Calculated properties

Ta3 Zr2(0001) in R-3m, 4.9-Å-thick slab; RPBE; DOS near E_F (about ±0.2 eV) 1.910 states/eV per atom
Co2 Cu1 in P2/m, Cu-site Pd (Pd_{Cu}), 25% Pd doping; PBE; DOS near E_F (about ±0.4 eV) 1.127 states/eV per atom; spin polarisation of the electronic states near the Fermi level -69.75 %; cell spin magnetic moment 13.59 Bohr magnetons; largest single-site spin moment (m_max) 1.688 Bohr magnetons
LiO in P-62m, neutral Li interstitial, 36-atom cell, Li-rich; PBEsol; formation enthalpy 0.3 eV
O5 Ta1 V1(010) in P2_1/m, 3.7-Å-thick slab; PBE; E_vac − E_VBM 6.9 eV
Al10 Cu1 Li1 O16 in P2/m, Al-site Zn (Zn_{Al}) (site 4 of 5), 1 of 10 replaced; PBEsol; calculated widest gap in the density of states around E_F 2.306 eV; calculated E_gap (HOMO-LUMO) 0.270 eV
D023 HfAl3 in I4/mmm, Hf-site Ta (Ta_{Hf}), 1 of 10 replaced; r2SCAN; DOS near E_F (about ±0.4 eV) 0.266 states/eV per atom
KSrCO3F in Amm2, Bi substituting for Sr, under +2% of biaxial strain in the (11-20) plane, 1 in 4; LDA; calculated widest gap in the density of states around E_F 2.617 eV; calculated E_gap (HOMO-LUMO) 0.383 eV [observed: undoped KSrCO3F (P-6m2): optical gap 6.36 eV (single crystal, UV transmission cut-off wavelength)]
Ni2 Si2 Y1(100) in I4/mmm, 7.9-Å-thick slab; r2SCAN; DOS near E_F (about ±0.2 eV) 0.623 states/eV per atom
Ag2 Bi1 In1 Li4(11-20) in R3m, 9.3-Å-thick slab; PBEsol; E_vac − E_F 3.9 eV
wurtzite HgSe(11-20) in P6_3mc, 4.4-Å-thick slab; r2SCAN; CBM depth below vacuum 4.0 eV
Bi2 Sb2 Se3 Te3 in Cm, nanosheet, number of layers: 1; r2SCAN+D3(BJ)-ATM (remark: doubtful); E_vac − E_VBM 5.8 eV
VTiO4 in Cmmm, (100) surface, 9.8 Å film; PBE; E_vac − E_F 6.0 eV
Mo1 Se4 W1, nanosheet; optB88-vdW; E_vac − E_VBM 5.3 eV
Al3InN4 in Pmmm; HSE06@PBE; calculated VBM–CBM gap 3.9 eV
Ta1 W2 in Fmmm, neutral W-site vacancy (V_{W}), biaxial ε_∥ = -1.2% in (001) ({110} in cubic indices), 36 atoms/cell; r2SCAN; DOS near E_F (about ±0.4 eV) 0.560 states/eV per atom
AuCu I; LAK; DOS near E_F (about ±0.4 eV) 0.292 states/eV per atom